Simulation summary

Compound  Symmetry  System  experiment  Method  Volume [Å³/atom]
B2 NiAl  Pm-3m  -  volume = 11.96 Å³/atom (diffraction)  HISS  12
Ga4CuPd3La2  P-4m2  -0.8% uniaxial strain along [100]  -  PBEsol  19